Calculated properties

Experimentally, In1 Li1 O2 (I41/amd) has an optical gap of 4.0 eV (from a Tauc plot, at an unstated temperature, by diffuse reflectance, on a powder). Calculations on In1 Li1 O2 (space group P63/mmc, No. 194) (on the lattice of YLiO2) with CAM-B3LYP yield a calculated VBM–CBM gap of 5.70 eV.
Experiment gives BaMoO4 (I41/a) an optical gap of 4.5 eV (scheelite, powder, ball-milled 5 h at 500 rpm, crystallite size 24 nm, UV-Vis absorption). With vdW-DF2, we obtain for scheelite-type BaMoO4 a calculated VBM–CBM gap of 4.07 eV.
Calculations on Cl5 Mn1 Rb3 (space group I4/mcm, No. 140) (on the lattice of Cs3MnCl5) with r2SCAN+rVV10 yield a calculated VBM–CBM gap of 4.06 eV.
With LDA, we obtain for VNi (space group Pm-3m) a calculated VBM–CBM gap of 0.00 eV.
Calculations on Cu1 Sb3 Sn2 (space group Cm, No. 8) (+1% biaxial strain in the (001) plane, other dimensions held) with PBEsol yield a calculated VBM–CBM gap of 0.00 eV.
Calculations on C6H14N4O4Te2 (space group P-1, No. 2) with LDA yield a calculated VBM–CBM gap of 1.51 eV.
Calculations on Nb2Se5 (space group Pmmn) (on the lattice of V2Se5) with optB88-vdW yield a calculated VBM–CBM gap of 0.00 eV.
In the lab, Bi2S3 (Pnma) shows a band gap of 1.33 eV. Calculations on orthorhombic Bi2S3 with HSE06+D3(BJ) yield a calculated VBM–CBM gap of 2.03 eV.
Calculations on Ga2 Mg3 Pd4 (space group P-3m1, No. 164) (+2.4% biaxial strain in the (0001) plane, other dimensions held) with HSE12 yield a calculated VBM–CBM gap of 0.00 eV.
With M06-SX, we obtain for Cd5HgS3Te3 (space group Cm) (+1.6% biaxial strain in the (001) plane, other dimensions held) a calculated VBM–CBM gap of 1.12 eV.
Calculations on Ca2Ag2ZnNi7 (space group Pm) with HSE06 yield a calculated VBM–CBM gap of 0.00 eV.
With HSE06, we obtain for Ca1 Cd1 Se3 Zn1 (space group Imm2, No. 44) a calculated VBM–CBM gap of 2.31 eV.